Simulation summary

When Rb7Mn12Sb12 (C2/m) is measured, the volume is 30.92 Å³/atom (173 K, diffraction). According to r²SCAN+rVV10, Rb7Mn12Sb12 (C2/m) has an atomic volume of 30.2 Å^3/atom.

According to DFT-r2SCAN, Sc9HfIn2 (P4/mmm, #123) has a magnitude of the In quadrupole coupling constant of 64.6 MHz and a frequency of the uppermost In NQR line of 10.8 MHz.

According to r²SCAN+rVV10, AgSe4 (P2_1/c, #14) has a DOS at the Fermi level of 0.23 per eV per atom.

According to DFT-r2SCAN, BaAl4O7 (Pmn2_1, #31) has a hydrostatic pressure coefficient of the energy gap of 80.1 meV/GPa, a calculated dE_g/d ln V of -3.79 eV, a calculated direct band gap deformation potential ∂E_g,dir/∂ln V of -4.53 eV and a bulk modulus of 47.3 GPa.

At the r²SCAN+rVV10 level, SrCl6F2 (P-1, #2) shows a formation energy of -1.46 eV atom⁻¹.

At the r²SCAN+rVV10 level, NaAg2SbBr8 (P2/m, #10) shows an atomic volume of 29.0 Å^3/atom.

According to r²SCAN+rVV10, In3BiTe (P2_1/m, #11) has a centroid of the occupied Bi 6p PDOS (E_F = 0) of -2.51 eV, a Te 5s electron count per atom (filled states) of 1.7, a centroid of the occupied Te 5s PDOS (E_F = 0) of -11.31 eV, a Te 5p electron count per atom (filled states) of 4.3 and a centroid of the occupied Te 5p PDOS (E_F = 0) of -2.85 eV.

At the DFT-r2SCAN level, Sr2Pt3InGe4 (P-4m2, #115) shows a formation energy of -0.74 eV atom⁻¹.

At the DFT-r2SCAN level, C14H11Br2N3O2 (P-1, #2) shows a r²SCAN energy gap without spin-orbit interaction of 2.72 eV.

According to r²SCAN+U, Tl2NiAsF6 (P-1) has a spacing between the uppermost valence band and the next one of like spin of 1.18 eV.

According to DFT-r2SCAN, Y3IrCu2Al3 (P-62m) has a mean imaginary part of the interband dielectric function from 800 to 2500 nm of 32.

At the DFT-HSE06 level, RaLa2Br8 (C2/m, #12) shows a calculated smallest direct band-gap energy E_g,dir of 4.55 eV, a calculated band gap with SOC of 4.42 eV and a calculated E_g^dir (with SOC) of 4.42 eV.

According to DFT-r2SCAN, Sc2WRuC3 (Cm) has a Sc-3d N(E_F) per eV per Sc atom of 0.39, a W-5d N(E_F) per eV per W atom of 0.47, a Ru-4d N(E_F) per eV per Ru atom of 0.57 and a C-2p N(E_F) per eV per C atom of 0.14.

According to r²SCAN+rVV10, AgAlGeSe4 (I-4) has an atomic volume of 25.4 Å^3/atom.

At the DFT-r2SCAN level, Nb5W4Fe (P4/mmm, #123) shows an absolute local spin moment on Fe including SOC of 2.10 μB.

According to DFT-r2SCAN, Ti6MnFe5 (Cmmm, #65) has an ε′(633 nm) of 25 and an imaginary part of the dielectric constant at a wavelength of 633 nm of 39.

Experimentally, CaWO4 (I41/a) has a refractive index of 1.92 (scheelite, at 589 nm, in the basal plane, natural mineral) and a refractive index of 1.9365 (scheelite, at 589 nm, along c). According to r²SCAN shifted to the HSE06 gap, CaWO4 (I4_1/a, #88) has a n_o(589 nm) of 2.03 and a refractive index along the c axis at 589 nm of 1.98.

At the r²SCAN+U level, FeGeSbO6 (P-31c) shows an atomic volume of 10.5 Å^3/atom.

According to r²SCAN shifted to the HSE06 gap, RbSc(SeO3)2 (P6_3mc, #186) has a long-wavelength refractive index of 1.76, an ε_∞ of 3.12, an optical constant n at 589 nm of 1.79, a birefringence Δn at long wavelengths of 0.160, a Δn at 589 nm of 0.173 and an Abbe coefficient of 40.

At the DFT-r2SCAN level, YAg2IO6 (R-3) shows an atomic volume of 13.0 Å^3/atom.

At the DFT-r2SCAN level, CeB2C2 (P4/mbm, #127) shows a CIELAB lightness L* of 61, a CIELAB a* of 2, a b* value of 2 and a C*_ab of 3.

At the DFT-r2SCAN level, Sr2IrAgAl4 (Amm2) (remark: metallic, and in good metals electrons carry most of the heat) shows a K/G of 1.59, a speed of longitudinal sound waves of 4.36 km/s, a shear wave velocity of 2.55 km/s, an average sound velocity of 2.83 km/s, a Θ_D of 297 K and a κ_L,min of 0.65 W/mK.

At the DFT-r2SCAN level, Sc5Ge2 (C2/c, #15) shows a DOS at the Fermi level of 0.58 per eV per atom.

According to DFT-r2SCAN, ZrCrB (P4/nmm, #129) has a magnitude of the Cr quadrupole coupling constant of 7.81 MHz, a frequency of the uppermost Cr NQR line of 3.90 MHz, a V_zz at the B nucleus of -0.07 ×10²¹ V/m², an EFG asymmetry parameter η at the B site of 0.00, a magnitude of the B quadrupole coupling constant of 0.066 MHz and a frequency of the uppermost B NQR line of 0.033 MHz.

At the DFT-r2SCAN level, NiZn2 (Cmcm, #63) shows an ε′(633 nm) of -5.1 and an imaginary part of the dielectric constant at a wavelength of 633 nm of 14.

According to DFT-r2SCAN, ScHfRu2 (Fm-3m, #225) has a free-carrier plasma frequency of 6.19 eV, a square root of the mean-square Fermi velocity of 7.48 ×10⁵ m/s and a bulk resistivity × electron mean free path of 10.2 ×10⁻¹⁶ Ω m².

At the DFT-r2SCAN level, Ba3Mg7In2 (P2/m, #10) shows an elastic constant C44 of 14.8 GPa, an elastic constant C55 of 16.8 GPa, an elastic constant C66 of 22.2 GPa, an elastic constant C15 of -3.3 GPa, an elastic constant C25 of 3.5 GPa and an elastic constant C35 of -0.9 GPa.

At the DFT-HSE06 level, AgMo2O2(PO4)(P2O7) (P2_1/c, #14) shows a calculated smallest direct band-gap energy E_g,dir of 3.02 eV.

According to r²SCAN+rVV10, BiCmI6 (C2) has an opposite-spin valence band edge below the VBM of 0.14 eV and an absolute difference between majority- and minority-spin CBM energies of 0.30 eV.

At the r²SCAN+rVV10 level, β-TlInS2 shows a nearest-neighbour In–S distance of 2.45 angstrom and a nearest-neighbour Tl–S distance of 3.19 angstrom.

At the DFT-r2SCAN level, NpFe2Si2 (I4/mmm) shows a V_zz at the Fe nucleus of -1.42 ×10²¹ V/m², an EFG asymmetry parameter η at the Fe site of 0.24, a V_zz at the Si nucleus of 2.64 ×10²¹ V/m² and an EFG asymmetry parameter η at the Si site of 0.29.

At the r²SCAN+rVV10 level, Cs2TlPaS4 (P2/m, #10) shows an energy above the hull (EAH) of 11 meV/atom, a cohesive energy of the solid of 4.38 eV atom⁻¹, a ρ of 5.39 g/cm3 and a formation energy with SOC of -1.480 eV atom⁻¹.